First-principles data

tetragonal NaSr6In2O6 (I4/mmm)
functional: DFT (r2SCAN)
volume: 19.1 Å³ per atom

monoclinic Li2BeSiO4 (P21/c)
functional: DFT (r2SCAN)
volume: 8.9 Å³ per atom
observed: Li2BeSiO4 (Pc): volume 8.88 Å³/atom (diffraction)

CsCl-type CaHg (Pm-3m)
functional: r2SCAN+rVV10
volume: 25.9 Å³ per atom

orthorhombic CuSbTeSe (Pnma)
functional: HSE06+D3
volume: 24.6 Å³ per atom

triclinic KMo2O4 (P1)
functional: hybrid DFT (HSE06)
volume: 13.4 Å³ per atom

CaNiPb3 (Pm-3m)
functional: DFT (r2SCAN)
volume: 27.8 Å³ per atom

orthorhombic ThRu4As10P2 (Pmmm)
functional: DFT (r2SCAN)
volume: 17.8 Å³ per atom

orthorhombic TaNb5InBi (Pmm2)
functional: DFT (PBEsol)
volume: 18.5 Å³ per atom

KAl2GeAs (P21/c)
functional: r2SCAN+rVV10
volume: 24.0 Å³ per atom

tetragonal ZrSiS (P4/nmm)
functional: DFT (r2SCAN)
volume: 17.1 Å³ per atom
observed: volume 16.95 Å³/atom (diffraction)

tetragonal Fe3Pt2 (I4/mmm)
functional: DFT (r2SCAN)
volume: 13.6 Å³ per atom

triclinic Na3Li2Cu3Ti4O12 (P-1)
functional: r2SCAN+U
volume: 10.8 Å³ per atom